{"formula": "La4FeSb2S10", "sg": "#57", "xc": "B3LYP", "spin moment at the Fe site [Bohr magnetons]": 3.33}
{"formula": "FePS3", "sg": "#12", "observed": "ordered moment = 4.52 μB (monoclinic layered, single crystal, for Fe, 2 K, single-crystal neutron diffraction)", "xc": "DFT (PBEsol)", "spin moment at the Fe site [Bohr magnetons]": 0.00}
{"formula": "Fe2(SeO3)3", "sg": "#176", "xc": "HSEsol", "spin moment at the Fe site [Bohr magnetons]": 3.96}
{"formula": "FeAl", "sg": "#221", "observed": "ordered moment = 0 μB (for Fe)", "xc": "DFT-LDA", "spin moment at the Fe site [Bohr magnetons]": 0.64}
{"formula": "inverse spinel NiFe2O4", "sg": "#74", "observed": "NiFe2O4 (inverse spinel, Fd-3m): ordered moment = 4.86 μB (for Fe, tetrahedral A site, neutron diffraction)", "xc": "r2SCAN meta-GGA", "spin moment at the Fe site [Bohr magnetons]": 3.81}
{"formula": "cubanite (CuFe2S3)", "sg": "Pnma", "observed": "ordered moment = 3.2 μB (orthorhombic cubanite, single crystal, for Fe, neutron diffraction)", "xc": "r²SCAN+D3", "remark": "D3 may have made this false", "spin moment at the Fe site [Bohr magnetons]": 3.20}
{"formula": "theta-Fe4Al13", "xc": "r²SCAN0", "spin moment at the Fe site [Bohr magnetons]": 2.67}
{"formula": "mullite-type Bi2Fe4O9", "observed": "ordered moment = 3.73 μB (single crystal, for Fe, 15 K, single-crystal neutron diffraction)", "xc": "LAK", "spin moment at the Fe site [Bohr magnetons]": 3.91, "spin moment at the O site [Bohr magnetons]": 0.21}
{"formula": "orthorhombic TmFeO3", "xc": "r²SCAN+D4", "remark": "4f moments left out", "spin moment at the Fe site [Bohr magnetons]": 3.79}
{"formula": "DyFeO3", "sg": "#62", "xc": "BLYP", "remark": "4f moments left out", "spin moment at the Fe site [Bohr magnetons]": 3.53}
{"formula": "NdFeO3", "sg": "Pnma", "observed": "ordered moment = 4.57 μB (for Fe, 43 K, neutron powder diffraction)", "xc": "BLYP", "remark": "4f moments left out", "spin moment at the Fe site [Bohr magnetons]": 3.56}
{"formula": "berthierite (FeSb2S4)", "sg": "#62", "xc": "revTPSS", "spin moment at the Fe site [Bohr magnetons]": 0.00}
{"formula": "marcasite FeTe2", "xc": "MS2", "spin moment at the Fe site [Bohr magnetons]": 0.00}
{"formula": "FeTe2O5Br", "sg": "#14", "observed": "ordered moment = 4.02 μB (single crystal, for Fe, amplitude of incommensurate modulated moment, combined 1.8 K and 5 K data, neutron diffraction)", "xc": "r²SCAN+rVV10", "spin moment at the Fe site [Bohr magnetons]": 3.83}
{"formula": "FeSiO3", "sg": "Pbca", "xc": "r²SCAN+rVV10", "spin moment at the Fe site [Bohr magnetons]": 3.46}
{"formula": "spinel FeCr2S4", "sg": "Fd-3m", "observed": "ordered moment = 4.2 μB (powder, for Fe, neutron diffraction), ordered moment = 2.9 μB (for Cr, at 4.2 K, by neutron diffraction, on a powder)", "xc": "vdW-DF-cx", "spin moment at the Fe site [Bohr magnetons]": 2.80, "spin moment at the Cr site [Bohr magnetons]": 2.49}